Simulation summary

CuNiP in F-43m by LAK → E_form -0.23 eV per atom
GaInS₂ in C2 by HSE06 hybrid DFT → calculated bandgap 1.30 eV
InGeCrF6 in P3 by rVV10 → a-axis length 5.702 angstrom, mass per unit volume 3.985 g/cc, average nearest-neighbor distance 2.012 angstrom
As₃GePSnZn₂ in P1 by r2SCAN meta-GGA → calculated bandgap 0.72 eV
Al₃CuRh₂ in P3m1 by DFT (PBEsol) → basal-plane ρλ 9.269 10⁻¹⁶ Ω m², Poisson's ratio from the Hill-averaged bulk and shear moduli 0.282, longitudinal acoustic velocity (polycrystalline average) 6.008 km s⁻¹, shear sound speed (polycrystalline) 3.311 km s⁻¹, Debye temperature from elastic wave velocities 456.7 K
Ge₇Si₄Sn in P1, +0.8% biaxial strain in the (001) plane by MACE-MPA-0 (machine-learned potential) (remark: without LO-TO splitting) → highest optical phonon frequency at Γ 389 cm⁻¹
hexagonal diamond Si, -3% biaxial strain in the (10-10) plane by PET-OMAD-S (machine-learned potential) → directionally averaged lattice thermal conductivity κL at 300 K 89.83 W/(m·K), phonon thermal conductivity κph in the plane normal to c at 300 K 91.40 W/(m·K), κL,c(300 K) 86.68 W/(m·K), average lattice thermal conductivity of the isotopically pure crystal at 300 K 94.82 W/(m·K); vs experiment: unstrained Si (diamond cubic, Fd-3m): thermal conductivity = 150 W/(m K) (300 K); unstrained Si (diamond, Fd-3m): thermal conductivity = 1.48 W/(cm K), or 148 W/(m K) (300 K), thermal conductivity = 1.5 W/(cm K)
Pb₄S₂SeTe in Cmmm by HSE06 hybrid DFT → mass per unit volume 7.763 g/cc, average nearest-neighbor distance 3.055 angstrom, a-axis length 8.728 angstrom, unit-cell edge length b 12.35 angstrom, unit-cell parameter c 4.364 angstrom, average distance d_avg from Se to the 6 nearest atoms 3.024 angstrom
Ga₂MgN₄Si in Pmm2 by HSE12 → calculated direct gap Eg,dir 3.354 eV
CLi₂N₂ in I4/mmm by r2SCAN meta-GGA → me* 0.73 m₀
BaO₃W in Pm-3m by DFT (PBEsol) → E_form -2.48 eV per atom
Ag₂Al₂S₃Te in C2 by DFT (PBEsol) → static relative permittivity 9.3
GaNbO4 in I-4 by PET-OMAD-S (machine-learned potential) → min. optical phonon freq. at Γ (imag. as negative) 16.83 cm⁻¹
BKP₂Rb₂ in I4/mmm by DFT-LDA → calculated bandgap 0.96 eV
InMn₂Rh in F-43m by DFT (PBEsol) (remark: not the ground state) → E_form 0.07 eV per atom
YTaO4 in P4/nbm by MACE-MPA-0+D3(BJ) (machine-learned potential) → E_form -3.46 eV per atom; vs experiment: YTaO4 (M' monoclinic, P2/c): formation enthalpy = -2067 kJ/mol (powder, 298 K, oxide melt solution calorimetry with literature oxide enthalpies)
AlPd₂Ta in P4/mmm by DFT (PBEsol) → min. optical phonon freq. at Γ (imag. as negative) 116.9 cm⁻¹
AgAlS₂ in R-3m, +2% biaxial strain in the (0001) plane, other dimensions held by rev-vdW-DF2 → strain energy Es 6.607 meV per atom, avg. in-plane stress (+ = tension) 2.694 GPa
Ag₂Al₇Cu₂In in Fmm2 by HSE06 hybrid DFT → E_form -0.05 eV per atom
AgBa₂Ca₆Zn₃ in I4mm by PET-OMAD-S (machine-learned potential) → K0 22 GPa
FrLi₃S₂ in P-3m1, +1% biaxial strain in the (10-10) plane by DFT (PBEsol) (remark: without LO-TO splitting) → highest optical phonon frequency at Γ 660 cm⁻¹
LaZn in Pm-3m by DFT (PBEsol) (remark: without LO-TO splitting) → highest optical phonon frequency at Γ 123 cm⁻¹
VMoSi2Ge2 in Cm by DFT-LDA → density of states within about 0.4 eV of the Fermi energy 0.359 states/eV per atom
CuSr in R-3m by optB88-vdW (remark: without LO-TO splitting) → highest optical phonon frequency at Γ 183 cm⁻¹